crystal	space group	system	functional	remark	result	expt.
wurtzite aluminium antimonide	-	uniaxially strained by -2.25% along [0001]	revPBE+D3(BJ)	-	E_strain 5.078 meV atom⁻¹; uniaxial stress σ (positive in tension) -2.555 GPa	-
BC8 elemental silicon	-	-	MACE-MPA-0 (machine-learned potential)	-	bulk modulus 67 GPa	bulk modulus 117 GPa (Si-III (bc8), pressure derivative fixed at 5, compression)
Hf2TiVO8	Cm	-	DFT (PBEsol)	-	heat of formation -3.16 eV atom⁻¹	-
ordered W0.875Mo0.125	C2/m	+1.2% isotropic strain within the (001) plane	SCAN	-	electronic DOS in a window of about ±0.2 eV centered on the Fermi energy 0.448 states/eV per atom	-
NiAs-type chromium(II) telluride	-	-	DFT (PBE)	not the ground state	atomic volume 22.3 Å³ per atom	volume 21.31 Å³/atom (diffraction)
IrCu	P-6m2	-	SCAN	-	atomic volume 12.7 Å³ per atom	-
PbSrTiSnO6	P4/mmm	-	DFT (PBEsol)	-	heat of formation -2.35 eV atom⁻¹	-
VSn2S6	-	sheet, -1% equibiaxial in-plane strain	DFT-LDA	-	net spin moment 0.11 μ_B/atom	-
pentamolybdenum trisilicide	P63/mcm	-	r2SCAN meta-GGA	doubtful: it includes the strain energy of another functional's geometry	heat of formation -0.29 eV atom⁻¹	Mo5Si3 (I4/mcm): formation enthalpy -305.6 kJ/mol, or -0.3959 eV/atom (298 K, direct synthesis calorimetry)
VTi3Si4	Pmmm	-	PET-OMAD-S (machine-learned potential)	-	bulk modulus 144 GPa	-
YLaCo2Si2	P4mm	at 6 GPa	DFT (PBEsol)	-	electronic DOS in a window of about ±0.2 eV centered on the Fermi energy 0.762 states/eV per atom	-
CsMnAlF6	Imma	-	PBE+U	-	largest on-site spin moment 4.680 μB	-
SnZr5N8	R-3m	-	DFT (PBE)	-	conduction-band effective mass 0.42 m₀	-
elpasolite caesium lithium yttrium chloride	-	at 3 GPa	DFT-LDA	-	lowest optical-branch frequency at the BZ center (negative for an imaginary mode) 55.70 cm⁻¹; average ε∞ 3.442	-
strontium titanium oxide	Imma	-	rev-vdW-DF2	-	calculated bandgap 1.86 eV	SrTiO3 (perovskite): band gap 3.2 eV (indirect, approximate)
alpha-germanium(II) selenide	-	+2% (100) biaxial strain, out-of-plane dimension fixed	DFT-LDA	-	E_strain 6.083 meV atom⁻¹; ⟨σ∥⟩ (tension positive) 2.205 GPa	-
BaSrHf2O6	P4/mmm	-	HSE06@PBE	-	calculated bandgap 5.40 eV	-
W2ReS6	-	sheet	rSCAN	-	WF 4.14 eV	-
ordered AlTe0.25Se0.5S0.25	-	sheet	PBE+D3(BJ)	doubtful	ionization energy 5.53 eV	-
CdNiTiTe4	-	sheet, +0.5% biaxial strain in its plane	DFT (PBE)	-	electronic DOS in a window of about ±0.2 eV centered on the Fermi energy 0.824 states/eV per atom; spin polarisation in the vicinity of the Fermi level -2.34 %; largest on-site spin moment 0.153 μB; E_strain 0.180 meV atom⁻¹; average in-plane stress (tensile positive) 0.476 N/m	-
Cr2Tl	I4/mmm	+3% (001) biaxial strain, out-of-plane dimension fixed	DFT (PBE)	-	electronic DOS in a window of about ±0.2 eV centered on the Fermi energy 1.087 states/eV per atom; avg. Fermi velocity vF 2.730 10⁵ m/s; E_strain 26.76 meV atom⁻¹; ⟨σ∥⟩ (tension positive) 9.007 GPa	-
Sn2GeSi7	Cm	-2% biaxial strain in the (010) plane	DFT (PBE)	-	maximum first-shell bond length around silicon 2.585 Å; ε⊥ (normal to the (010) plane) 1.088 %	-
gamma-Si3N4	Fd-3m	-	DFT (PBEsol)	-	calculated bandgap 3.28 eV	band gap 5.05 eV (γ, spinel)
epsilon-trinickel nitride	-	-	DFT (PBEsol)	-	a-axis lattice constant 4.549 Å; unit-cell edge length c 4.242 Å; mass density 8.303 g/cm3; average nearest-neighbour interatomic distance 1.859 Å	a = 4.622, c = 4.306 Å; Ni3N (hexagonal, P6322): density 7.66 g/cm³